K2(H6TeO6)(NO3)2·2H2O (P21/c): theory against experiment

Volume. Calculations give 10.98 Å³/atom with DFT-r2SCAN. Experiment gives 11.25 Å³/atom (diffraction).